Computed values

RPA, on RPBE's structures predicts that YZr4N6 (001) (Cmcm) has a RPA adsorption energy of CO of -1.43 eV.
r2SCAN meta-GGA predicts that NbAl (111) (Cmmm) has a work function of 4.51 eV.
HSE06, on the structure from r2SCAN gives Nd3GdAl4O12 (Pm) a high-frequency dielectric constant of 4.03.
an optimally tuned hybrid (PBE-based, with a spin-orbit correction) predicts that wolframite-type InVO4 (P2/c) has a calculated direct–fundamental bandgap difference (optimally tuned hybrid functional) of 0.00 eV.
the study of doping limits (r2SCAN, against HSE06's band edges) gives 3C-aluminium nitride an EC − EF at the n-type doping limit of -1.59 eV, an EF − EV at the p-type doping limit of 0.44 eV and a max(n-type doping limit below CBM, p-type doping limit above VBM) of 0.44 eV.
HSE06+D3 gives KScSeS (R3m) a cell volume per atom of 23.2 Å^3/atom.
r2SCAN meta-GGA gives ScMgPt2 (Fm-3m) a formation energy of -1.13 eV/atom.
r2SCAN meta-GGA gives Co31Pt9Cu6Ge2 (P3m1) (remark: the magnetic order is undecided) a total magnetic moment per atom of 1.25 μB/atom.
r2SCAN meta-GGA predicts that monoclinic Nb6C5 has a cell volume per atom of 12.2 Å^3/atom. Measurements on it find a volume of 12.00 Å³/atom (diffraction).
r2SCAN meta-GGA gives Ni33O32 (P-42m) a largest local moment of 1.58 μB, a saturation magnetisation μ_0M_s of 0.00 T and an energy of the lowest non-ferromagnetic order relative to the ferromagnetic state of -138 meV per magnetic atom.
r2SCAN meta-GGA predicts that caesium tetrachloromercurate (Pnma) has a r2SCAN electronic dielectric constant of 2.82.
DFT-LDA gives Hf5In7Ga5Sn3 (F222) a calculated band gap Eg of 0.00 eV.
r2SCAN meta-GGA predicts that Hf3AsN3 (P42/mnm) has a volumetric mass density of 10.25 g cm⁻³, an energy relative to the most stable decomposition products of 103 meV per atom and a cohesive energy of 6.79 eV/atom.
r2SCAN+rVV10 gives Sc5Sb4Te (Immm) a cell volume per atom of 25.1 Å^3/atom.
r2SCAN+U gives MgNi2(BO3)2 (101) (Pnnm) an ionisation energy of 6.41 eV.
r2SCAN meta-GGA predicts that CaRh2ZnP (P4/nmm) has a volumetric mass density of 6.91 g cm⁻³, an energy relative to the most stable decomposition products of -9 meV per atom, a cohesive energy of 4.44 eV/atom and a DOS at EF of 0.41 per eV per atom.
r2SCAN meta-GGA predicts that BeSnAsP (Cc) has a volumetric mass density of 4.61 g cm⁻³, an energy relative to the most stable decomposition products of 5 meV per atom and a cohesive energy of 3.60 eV/atom.
r2SCAN meta-GGA predicts that Sc5ZrC4 (001) (C2/m) has a work function of 2.88 eV.
r2SCAN meta-GGA gives KAcMnWO6 (R3) a cell volume per atom of 13.2 Å^3/atom.
r2SCAN meta-GGA predicts that ZrNiAu2 (Pmmn) has a formation energy of -0.46 eV/atom.
r2SCAN+U gives La17GdCu6O36 (C2/m) (remark: the magnetic order is undecided) a largest local moment of 6.88 μB, a saturation magnetisation μ_0M_s of 0.09 T and an energy of the lowest non-ferromagnetic order relative to the ferromagnetic state of 0.0 meV per magnetic atom.
HSE06+D3 predicts that HgCd7Te8 (F-43m) has a calculated electronic band gap Eg with SOC included of 1.08 eV, a volumetric mass density of 6.23 g cm⁻³ and an energy relative to the most stable decomposition products of 4 meV per atom.
r2SCAN+U gives Tl2WO6 (P2/c) a cell volume per atom of 13.1 Å^3/atom.
r2SCAN meta-GGA predicts that SrSi4O9 (C2/m) has a volumetric mass density of 2.99 g cm⁻³, an energy relative to the most stable decomposition products of 35 meV per atom and a cohesive energy of 6.36 eV/atom.